Computed values

formula & space group & system & observed & method & remark & result \\
\hline
Tl$_{3}$Hf$_{7}$TaSb$_{4}$S$_{24}$ & P312, no. 149 & - & - & r²SCAN & - & formation energy from the elements -1.2 eV/atom \\
NdBi$_{15}$SbOSe$_{10}$ & Pm, no. 6 & (001) facet & - & r²SCAN & - & ΔE$_{ads}$ of undissociated H$_{2}$O at the r²SCAN level -0.21 eV \\
tetragonal BaO$_{2}$ & I4/mmm, no. 139 & (001) facet & - & r²SCAN+rVV10 & - & γ$_{surf}$ 0.5 J/m2 \\
La$_{6}$Rh$_{5}$ & Amm2, no. 38 & - & - & r²SCAN & - & calculated density 7.87 g/cm3; energy relative to the most stable decomposition products 43 meV atom⁻¹; E$_{coh}$ 5.34 eV/atom; density of states at the Fermi level 0.38 per eV per atom \\
BiAlO3 & Pcca & - & - & r²SCAN & without LO-TO splitting & highest phonon wavenumber at q = 0 (without LO–TO splitting) 823 cm⁻¹ \\
GaMo$_{3}$Te$_{3}$ & P6$_{3}$/m, no. 176 & - & - & r²SCAN & - & formation energy from the elements -0.2 eV/atom \\
Ge(SeO$_{3}$)$_{2}$ & Pa-3, no. 205 & - & density 4.64 g/cm³ (β, cubic, single crystal, X-ray density from lattice parameters) & r²SCAN+rVV10 & - & calculated density 4.67 g/cm3; energy relative to the most stable decomposition products -38 meV atom⁻¹; E$_{coh}$ 4.13 eV/atom \\
Pb$_{2}$Mn$_{3}$O$_{8}$ & R-3m, no. 166 & orbitals: Mn O Pb & - & r²SCAN+U+rVV10 & - & monolayer VBM Pb(p) fraction 0.00 %; Mn s contribution to the monolayer conduction band minimum 0.00 %; Mn d-projected weight of the lowest unoccupied states in a free-standing layer 51 %; O s contribution to the monolayer conduction band minimum 5 %; proportion of oxygen p states at the bottom of the conduction band of a free-standing single layer 32 %; Pb s contribution to the monolayer conduction band minimum 0.00 % \\
Ca$_{2}$MgCdAs$_{2}$Te & R3m, no. 160 & - & - & r²SCAN+rVV10 & - & modulus of elasticity in shear 35 GPa; E 85 GPa \\
LiBe2BO4 & Pc & (110) surface & - & r²SCAN & may be polar & γ$_{surf}$ 1.3 J/m2 \\
Ag2PbHgTe4 & R-3m & - & - & r²SCAN+rVV10 & - & formation energy from the elements -0.1 eV/atom \\
Ni$_{2}$GaSb & Cmcm, no. 63 & - & - & r²SCAN & - & modulus of elasticity in shear 59 GPa; E 155 GPa \\
YBO3 & R-3c & - & YBO3 (monoclinic pseudo-vaterite, C2/c): bulk modulus 164 GPa (high-pressure powder XRD) & r²SCAN & - & compression modulus 148 GPa \\
Mn$_{10}$RhPd$_{33}$I$_{2}$ & Amm2, no. 38 & - & - & r²SCAN & the magnetic order is undecided & maximum local magnetic moment 4.21 Bohr magnetons; saturation magnetization 0.18 T; abs((N_↑ − N_↓)/(N_↑ + N_↓)) at E$_{F}$ 8 %; min(E$_{non}$-FM) − E$_{FM}$ -31 meV per magnetic atom \\
CuAg5In2 & P4/mmm & - & - & r²SCAN & - & compression modulus 96 GPa \\
LiHg$_{2}$AlO$_{4}$ & P2/c, no. 13 & - & - & GGA-PBEsol & - & compression modulus 59 GPa \\